Computed values

1. m-hafnium dioxide, +0.8% uniaxial strain along [010]: DFT-PBE longest distance from Hf to its first shell of neighbours 2.277 Å, mean transverse strain -0.314 %
2. YGaN2 (space group P-4m2): PET-MAD-S 1.6 (machine-learned potential) formation energy -1.0 eV/atom
3. ZrTa2B3 (space group P-3m1): DFT-PBE density of states within about 0.2 eV of the Fermi level 0.260 states/eV per atom
4. CdZn2 (space group P6/mmm, hexagonal): PET-OMAD-S (machine-learned potential) (remark: without LO-TO splitting) highest zone-center phonon frequency 181 cm-1
5. Ba2CaTi3O9 (space group Amm2, orthorhombic), +1.5% biaxial strain in the (001) plane: MACE-MPA-0+D3(BJ) (machine-learned potential) volume 13 Å³/atom
6. Mg3Sn (space group Pm-3m, cubic): DFT-r2SCAN density of states within about 0.2 eV of the Fermi level 0.365 states/eV per atom, mean Fermi velocity 9.918 10⁵ m/s
7. SiS2 (space group P21/c): r²SCAN+rVV10 (remark: without LO-TO splitting) highest zone-center phonon frequency 603 cm-1; vs measured: SiS2 (bulk chain structure of edge-sharing tetrahedra, Ibam): highest zone-centre phonon 630 cm⁻¹ (Raman)
8. gamma-gallium(II) selenide (space group R3m, rhombohedral), -1% biaxial strain in the (0001) plane: SevenNet-0+D3(BJ) (machine-learned potential) lowest optical phonon at the zone centre (negative if imaginary) 39.39 cm⁻¹
9. ordered InSe0.25S0.75 (space group P1, triclinic), -1.5% biaxial strain in the (001) plane: PBE+D3(BJ) mean electron effective mass 0.25 m_e
10. CaY2Ta2O9 (space group I4/mmm), at 4 GPa: mBJ mean electron effective mass 0.54 m_e
11. cubic strontium titanium oxide (space group Pm-3m, cubic): DFT-PBEsol (remark: doubtful) lowest optical phonon at the zone centre (negative if imaginary) -74.46 cm⁻¹
12. CdZnSn2O6 (space group R3, rhombohedral): MACE-MPA-0 (machine-learned potential) elastic constant C44 17.75 GPa, Poisson's ratio (Hill average) 0.374, longitudinal speed of sound in a polycrystal 5.129 km/s, transverse speed of sound in a polycrystal 2.303 km/s, elastic Debye temperature 331.8 K
13. W2Mo2S5Te3 (space group Cm, monoclinic), +1.5% biaxial strain in the (010) plane: PBE+D3(BJ) (remark: doubtful) mean electron effective mass 0.68 m_e
14. MnNiO2 (space group P4/mmm, tetragonal): DFT-r2SCAN density of states within about 0.2 eV of the Fermi level 0.389 states/eV per atom, mean Fermi velocity 2.782 10⁵ m/s, spin polarisation near the Fermi level -26.34 %, largest spin moment on one atom 4.377 μB
15. ZrSiC2 (space group R3m, rhombohedral): DFT-PBE (remark: doubtful) hole mass (harmonic mean over directions) 0.819 m_e
16. rutile titania, +2.25% biaxial strain in the (001) plane: GFN1-xTB (tight binding) volume 10 Å³/atom; vs measured: unstrained TiO2 (P42/mnm): volume 10.39 Å³/atom (300 K, diffraction)